Compound; Symmetry; System; measured; Functional; Remark; Result
Nb8Co; #69; P = 4 GPa; -; DFT-r2SCAN; -; "lattice constant a 4.530 Å; lattice constant b 9.813 Å; lattice constant c 13.65 Å; density 8.780 g/cm³; mean distance to the nearest neighbour 2.735 Å; mean distance from the Co site to its 8 nearest neighbours 2.748 Å"
Br; #64; P = 1 GPa; "Br (Cmce): a = 6.67, b = 4.48, c = 8.72 Å (123 K, diffraction, on the paper's own axes); Br2 (solid, Cmce) at ambient pressure: density 4.05 g/cm³ (solid)"; HSE06+D3; -; "lattice constant a 6.845 Å; lattice constant b 4.275 Å; lattice constant c 8.627 Å; density 4.205 g/cm³; mean distance to the nearest neighbour 2.307 Å; shortest distance from Br to its first shell of neighbours 2.307 Å"
MnAu6Ag2; #12; (100) plane strained biaxially by -1.2%; -; DFT-r2SCAN; -; "lattice constant a 9.333 Å; lattice constant b 4.001 Å; lattice constant c 8.650 Å; density 15.70 g/cm³; mean distance to the nearest neighbour 2.852 Å; shortest distance from Ag to its first shell of neighbours 2.868 Å"
Na2ZnSiSe4; #82; P = 4 GPa; -; DFT-HSE06; -; "lattice constant a 6.659 Å; lattice constant c 8.221 Å; density 4.148 g/cm³; mean distance to the nearest neighbour 2.420 Å; shortest distance from Na to its first shell of neighbours 2.740 Å; longest distance from Na to its first shell of neighbours 2.968 Å"
C6H4ClNO2; P-1; -; a = 3.741, b = 5.761, c = 14.737 Å (single crystal, 90 K, single-crystal X-ray diffraction, on the paper's own axes); HSE06+D3; -; "lattice constant a 3.822 Å; lattice constant b 5.703 Å; lattice constant c 14.78 Å; density 1.669 g/cm³; mean distance to the nearest neighbour 1.195 Å; shortest distance from C to its first shell of neighbours 1.080 Å"
BaAuRhP2; I-4m2; -; -; DFT-PBEsol; doubtful; "lattice constant a 4.144 Å; lattice constant c 11.92 Å"
Sr3Sn2O7; #63; -; a = 20.688, b = 5.736, c = 5.71 Å (diffraction, on the paper's own axes); DFT-r2SCAN; -; "lattice constant a 20.59 Å; lattice constant b 5.807 Å; lattice constant c 5.731 Å; density 5.935 g/cm³; mean distance to the nearest neighbour 2.157 Å"
BaFe4InO7; F-43m; -; -; DFT-r2SCAN; not the ground state; "lattice constant a 8.850 Å; density 5.631 g/cm³; mean distance to the nearest neighbour 2.042 Å"
Ir7Al3; #12; (010) plane strained biaxially by +2%; -; DFT-r2SCAN; -; "lattice constant a 13.71 Å; lattice constant b 4.010 Å; lattice constant c 5.367 Å; density 16.64 g/cm³; mean distance to the nearest neighbour 2.526 Å; shortest distance from Ir to its first shell of neighbours 2.514 Å"
Co2Ag2Cu3; #160; P = 3 GPa; -; DFT-PBEsol; -; "lattice constant a 2.611 Å; lattice constant c 44.58 Å; density 9.923 g/cm³; mean distance to the nearest neighbour 2.534 Å; shortest distance from Co to its first shell of neighbours 2.473 Å; longest distance from Co to its first shell of neighbours 2.697 Å"
Sr2PtI; #11; -; -; DFT-PBEsol; -; "lattice constant a 6.254 Å; lattice constant b 4.473 Å; lattice constant c 9.185 Å; density 6.534 g/cm³; mean distance to the nearest neighbour 3.112 Å; β of the conventional cell 100.4 °"
Sc4Bi3Se; #65; -; -; DFT-r2SCAN; -; "lattice constant a 8.344 Å; lattice constant b 11.77 Å; lattice constant c 4.157 Å; density 7.204 g/cm³; mean distance to the nearest neighbour 2.909 Å; shortest distance from Sc to its first shell of neighbours 2.870 Å"
C8H16N2O8S2; #2; -1% uniaxial strain parallel to [001]; C8H16N2O8S2 (P-1): a = 5.254, b = 6.59, c = 10.342 Å (single crystal, 125 K, single-crystal X-ray diffraction, on the paper's own axes); HSE06+D3; -; "lattice constant a 5.257 Å; lattice constant b 6.549 Å; lattice constant c 10.32 Å; density 1.700 g/cm³; mean distance to the nearest neighbour 1.141 Å; shortest distance from S to its first shell of neighbours 1.336 Å"
Ta3B2; P4/mbm; -1.5% biaxial strain in the (110) plane; "unstrained Ta3B2 (P4/mbm): density 15 g/cm³ (X-ray); unstrained Ta3B2 (tetragonal, U3Si2 type, P4/mbm): a = 6.184, c = 3.286 Å"; DFT-r2SCAN; -; "lattice constant a 6.173 Å; lattice constant c 3.243 Å; density 15.17 g/cm³; mean distance to the nearest neighbour 2.228 Å; shortest distance from B to its first shell of neighbours 1.867 Å; longest distance from B to its first shell of neighbours 1.916 Å"
Cd7Se3Te4; #160; -; -; DFT-r2SCAN; -; "lattice constant a 4.512 Å; lattice constant c 77.29 Å; density 5.608 g/cm³; mean distance to the nearest neighbour 2.730 Å; shortest distance from Te to its first shell of neighbours 2.804 Å; longest distance from Te to its first shell of neighbours 2.838 Å"
C20H14S2; #14; P = 3 GPa; -; HSE06+D3; -; "lattice constant a 13.26 Å; lattice constant b 6.902 Å; lattice constant c 6.877 Å; density 1.696 g/cm³; mean distance to the nearest neighbour 1.199 Å; shortest distance from C to its first shell of neighbours 1.079 Å"
RbLiMoO4; #159; (0001) plane strained biaxially by +0.5%; -; DFT-HSE06; -; "lattice constant a 5.608 Å; lattice constant c 9.559 Å; density 3.220 g/cm³; mean distance to the nearest neighbour 1.951 Å; shortest distance from Li to its first shell of neighbours 1.931 Å; longest distance from Li to its first shell of neighbours 1.952 Å"
In2GeS4; I-4m2; at 4 GPa; -; DFT-r2SCAN; -; "lattice constant a 5.294 Å; lattice constant c 10.19 Å; density 5.005 g/cm³; mean distance to the nearest neighbour 2.544 Å; shortest distance from Ge to its first shell of neighbours 2.550 Å; longest distance from Ge to its first shell of neighbours 2.647 Å"
NaGaCl3Br; #1; -; -; DFT-PBEsol; -; "lattice constant a 6.027 Å; lattice constant b 6.039 Å; lattice constant c 6.114 Å; density 2.631 g/cm³; mean distance to the nearest neighbour 2.333 Å"
C4H4GaI3N2; #2; -; a = 7.149, b = 9.399, c = 9.517 Å (single crystal, 123 K, single-crystal X-ray diffraction, on the paper's own axes); r2SCAN+D3(BJ); -; "lattice constant a 7.197 Å; lattice constant b 9.366 Å; lattice constant c 9.436 Å; density 3.229 g/cm³; mean distance to the nearest neighbour 1.495 Å; shortest distance from N to its first shell of neighbours 1.331 Å"
MnPdSeS3; #8; -; -; r2SCAN+rVV10; -; "lattice constant a 12.40 Å; lattice constant b 3.491 Å; lattice constant c 6.028 Å; density 4.886 g/cm³; mean distance to the nearest neighbour 2.368 Å; β of the conventional cell 118.7 °"
Y2CoNi4Si3; #115; P = 6 GPa; -; DFT-PBEsol; -; "lattice constant a 3.840 Å; lattice constant c 9.392 Å; density 6.665 g/cm³; mean distance to the nearest neighbour 2.396 Å; shortest distance from Si to its first shell of neighbours 2.250 Å; longest distance from Si to its first shell of neighbours 2.280 Å"
MoNiAg2Al6; #38; -; -; DFT-r2SCAN; -; "lattice constant a 4.481 Å; lattice constant b 4.450 Å; lattice constant c 14.95 Å; density 5.930 g/cm³; mean distance to the nearest neighbour 2.590 Å; shortest distance from Ni to its first shell of neighbours 2.448 Å"
Ca2N; R-3m; -; a = 3.62 Å; r2SCAN+D3(BJ); -; "lattice constant a 3.572 Å; lattice constant c 19.06 Å; density 2.228 g/cm³; mean distance to the nearest neighbour 2.409 Å"
Bi2Si2O7; #12; -; -; DFT-HSE06; -; "lattice constant a 7.069 Å; lattice constant b 9.347 Å; lattice constant c 4.716 Å; density 6.349 g/cm³; mean distance to the nearest neighbour 1.749 Å; β of the conventional cell 100.3 °"
C5H4N2O2; #11; P = 1 GPa; C5H4N2O2 (P21/m): a = 6.008, b = 6.352, c = 7.483 Å (single crystal, 293 K, single-crystal X-ray diffraction, on the paper's own axes); r2SCAN+D3(BJ); -; "lattice constant a 5.818 Å; lattice constant b 5.832 Å; lattice constant c 7.390 Å; density 1.762 g/cm³; mean distance to the nearest neighbour 1.155 Å; shortest distance from C to its first shell of neighbours 1.077 Å"
Sr6TaO8; #225; -; -; DFT-r2SCAN; -; "lattice constant a 10.20 Å; density 5.227 g/cm³; mean distance to the nearest neighbour 2.301 Å"
Co4PtNi3; #12; (100) plane strained biaxially by -0.75%; -; DFT-PBEsol; -; "lattice constant a 16.93 Å; lattice constant b 2.518 Å; lattice constant c 4.271 Å; density 11.44 g/cm³; mean distance to the nearest neighbour 2.450 Å; shortest distance from Pt to its first shell of neighbours 2.479 Å"
SrPtCuGa2; #129; -; -; DFT-r2SCAN; -; "lattice constant a 4.410 Å; lattice constant c 9.953 Å; density 8.334 g/cm³; mean distance to the nearest neighbour 2.668 Å; shortest distance from Sr to its first shell of neighbours 3.287 Å; longest distance from Sr to its first shell of neighbours 3.853 Å"
Fe9CoPt2; #12; (001) plane strained biaxially by +4.5%; -; DFT-PBEsol; -; "lattice constant a 8.553 Å; lattice constant b 6.024 Å; lattice constant c 6.289 Å; density 10.39 g/cm³; mean distance to the nearest neighbour 2.443 Å; shortest distance from Fe to its first shell of neighbours 2.388 Å"
LiTaRuSi; #216; -; -; DFT-PBEsol; -; "lattice constant a 5.987 Å; density 9.812 g/cm³; mean distance to the nearest neighbour 2.592 Å"
WMo2Se2Te4; #156; -; -; r2SCAN+rVV10; -; "lattice constant a 3.456 Å; lattice constant c 21.50 Å; density 7.798 g/cm³; mean distance to the nearest neighbour 2.661 Å"